Computed values

We ran LDA on W4S7Se (P3m1, no. 156) ((0001) biaxial strain, ε = +1%) (remark: doubtful) and found that its electron band mass is 0.44 m_0. When PtNi3Si4 (Pm) (-1.5% biaxial strain in the (001) plane) is calculated with LDA, the mean density of states in a window of roughly ±0.2 eV centred on EF is 0.289 states/eV per atom. When NbSn3Se8 (P-6m2) is calculated with r²SCAN, the mean density of states in a window of roughly ±0.4 eV centred on EF is 0.450 states/eV per atom. We ran MACE-MPA-0 (machine-learned potential) on SrFe2HfO6 (R3, no. 146) and found that its volume is 12 Å³/atom. When Sn2ZrSiGe4 (Pm, no. 6) is calculated with r²SCAN, the volume is 27 Å³/atom. We ran GGA-PBE on Ga3AlO6 (Cm, no. 8) ((100) biaxial strain, ε = +0.5%) and found that its volume is 11 Å³/atom. We ran GGA-PBE on Co4GeSi3 (R3, no. 146) and found that its lattice parameter a is 6.336 angstrom, its lattice constant c is 7.818 angstrom, its volumetric mass density is 7.197 g cm⁻³, its nearest-neighbor distance averaged over all atoms is 2.338 angstrom, its shortest Co–neighbor distance in the first coordination shell is 2.326 angstrom and its longest Co–neighbour distance in the first coordination sphere is 2.798 angstrom. We ran MACE-MPA-0 (machine-learned potential) on AuCuIn (P3m1, no. 156) (remark: without LO-TO splitting) and found that its highest Γ-point phonon frequency is 157 cm⁻¹. We ran PBE+D3 on CuAu-ordered AlGaAs2 ((110) biaxial strain, ε = -1.5%) and found that its calculated minimum direct band gap is 0.970 eV. When ZrO2 (zirconium(IV) oxide) (P42/nmc, no. 137) (sheared by +2.25% between the [110] and [001] axes) is calculated with GLLB-SC, the calculated minimum direct band gap is 7.326 eV. Experimentally, ZrO2 (tetragonal, P42/nmc) has a smallest direct gap of 5.87 eV (film, nanostructure, 5 nm layers in Al2O3 nanolaminate, Al2O3 absorption subtracted, optical transmission and reflection). When MgZn4O5 (P63mc) is calculated with rigid-ion Morse (force field), the GH is 37.27 GPa, the E_VRH is 102.9 GPa, the energy relative to the P3m1 ordering with 20% unlike pairs is -0.003 meV per atom, the Poisson's ratio (Voigt–Reuss–Hill average) is 0.381, the vL (polycrystal) is 6.105 km s⁻¹ and the polycrystalline shear wave velocity is 2.681 km s⁻¹. When a sheet of WS2 (tungsten(IV) sulfide) (biaxially strained in plane by +1.2%) is calculated with GGA-PBE, the EA is 4.0 eV. When LiLaVAs2 (Pmmm) (spins ferromagnetic) is calculated with LDA, the formation energy is -0.7 eV/atom. We ran r²SCAN on fcc copper ([111] axis strained uniaxially by +3%) and found that its Fermi-level density of states is 0.285 states/eV per atom, its Fermi velocity averaged over the Fermi surface is 11.50 10⁵ m/s, its E_strained − E_unstrained is 6.629 meV per atom and its σ (uniaxial, tension positive) is 6.030 GPa. We ran PET-OMat-S (machine-learned potential) on Gd2Au2GaBi (P-6m2, no. 187) (remark: without LO-TO splitting) and found that its highest Γ-point phonon frequency is 156 cm⁻¹. We ran rSCAN on Hf3WCN3 (P4mm, no. 99) and found that its calculated energy band gap is 0.0 eV. When Sc3AlO6 (R3, no. 146) is calculated with GGA-PBE, the bulk elastic modulus is 181 GPa. We ran GGA-PBE on MgCaO2 (Ama2, no. 40) and found that its volume is 15 Å³/atom. We ran GW (G0W0@LDA) on LiCl (lithium chloride) (P63mc, no. 186) and found that its calculated minimum direct band gap is 8.878 eV. As measured, LiCl (rock salt, Fm-3m) has a band gap of 9.4 eV (mostly low-temperature values). When LaZn (Pm-3m) is calculated with vdW-DF, the volume is 27 Å³/atom. In experiments on it, the volume is 26.37 Å³/atom (diffraction). We ran SevenNet-l3i5 (machine-learned potential) on SrMn2As2 (P-3m1) (+1.6% biaxial strain in the (0001) plane) and found that its E_strained − E_unstrained is 3.309 meV per atom and its average in-plane stress (σxx + σyy)/2 (tensile > 0) is 1.480 GPa. When GaAlSe3 (Cm) is calculated with WC (remark: doubtful: it includes the strain energy of another functional's geometry), the formation energy is -0.6 eV/atom. When Cd2ZnTe3 (I-4m2) is calculated with MS2, the calculated energy band gap is 1.1 eV. We ran GGA-PBE on a sheet of Hf2ZrS2Se4 (biaxially strained in plane by +1%) and found that its nearest-neighbor distance averaged over all atoms is 2.619 angstrom, its vertical height h between the lowest and highest atoms is 3.203 angstrom, its shortest Hf–neighbor distance in the first coordination shell is 2.546 angstrom and its longest Hf–neighbour distance in the first coordination sphere is 2.715 angstrom.